Q: What does r2SCAN+rVV10 give for a (0001) slab of 3R-NbSe₂ [R3m]?
A: The specific surface energy is 0.2 J/m^2.

Q: What does r²SCAN give for Sr₂Bi₂Se₅ [P3̄m1]?
A: The clamped-ion permittivity ε∞ computed with the r2SCAN functional is 9.54.

Task: estimate the r2SCAN+rVV10 with independent particles and G0W0's gap, at 589 nm result for Re₃Se₄Br [P2₁/c] (gap: G0W0, wavelength: 589, thickness: 500).
Answer: refractive index at 589 nm (for photon energies below the direct gap) 3.41 and optical birefringence at λ = 589 nm (provided ħω is below the direct bandgap) 0.284

Task: estimate the GGA-PBEsol result for a neutral N vacancy in antiperovskite Cr₃GaN (under nitrogen-rich conditions).
Answer: energy of formation 2.6 eV

Task: estimate the r²SCAN result for Ta₄MoC₄ [P3m1].
Answer: bulk modulus B 310 GPa

Q: What does HSE give for Ba₂Mg(BO₃)₂ [R3̄m]?
A: The mean atomic volume is 12 Å³ per atom.
As measured, it has a volume of 12.38 Å³/atom (diffraction).

Q: What does r2SCANh give for MnGa₂₆N₂₇ [Fm3̄m]?
A: The mean atomic volume is 9 Å³ per atom.

Q: What does HSE give for Si₂Te [P1̄]?
A: The theoretical smallest valence-to-conduction band separation at the same k-point is 0.54 eV.